First-principles data

crystal	space group	system	theory	cell volume per atom [Å³ per atom]	experiment
Ga5In2P7	#160	+4.5% axial strain in the [1-100] direction	DFT (PBEsol)	22.1	-
Sc3B5N8	C2	-	PET-OMat-S (machine-learned potential)	10.2	-
VHfO4	#26	-0.5% axial strain in the [001] direction	DFT-LDA	16.7	-
dolomite-type CaB2SnO6	-	at 3 gigapascals	PET-OMat-S (machine-learned potential)	11.1	CaB2SnO6 (R-3) at ambient pressure: volume 10.96 Å³/atom (diffraction)
InAlGaP3	#156	-	DFT (PBEsol)	21.9	-
NbSiC2	#186	-	optB88-vdW	12.6	-
In2NiS4	#227	-2.25% axial strain in the [111] direction	DFT (PBEsol)	19.7	-
Ga4Te2SeS	#156	-	DFT-LDA	25.7	-
Ge2Sb2Te5	#8	+2.4% axial strain in the [010] direction	DFT (PBEsol)	30.5	-
PbGe3	C2/m	-	DFT (PBEsol)	27.0	-
W2MoS9	#65	-	r2SCAN meta-GGA	27.6	-
Zr2CN	#69	-	DFT-LDA	12.1	-
Ta2LiKO6	#146	at 3 gigapascals	MACE-MPA-0 (machine-learned potential)	12.4	-
PtGdGe	#62	-	PBE+U	20.2	-
TiSi2C2Sn	#156	-	DFT (PBEsol)	15.0	-
Sn2CuAg5	#6	-	PBE+D3(BJ)	17.9	-
PdCoFe	#107	-	DFT (PBEsol)	12.3	-
Ti3HfSi4	#47	-	WC	15.0	-
HgCd2S3	#119	+2% equibiaxial strain in (001)	PET-OMat-S+D3(BJ) (machine-learned potential)	25.6	-
RuTaBa2O6	#123	-	rSCAN	13.4	-
MoWTa	#42	-1.5% axial strain in the [100] direction	EAM (force field)	16.3	-
Sn3Zr3N8	#166	-	DFT (PBEsol)	13.3	-
In3ScN4	#156	+1.6% equibiaxial strain in (0001)	DFT (PBE)	16.0	-
NaFeVF6	P321	-	PBE+U	12.8	-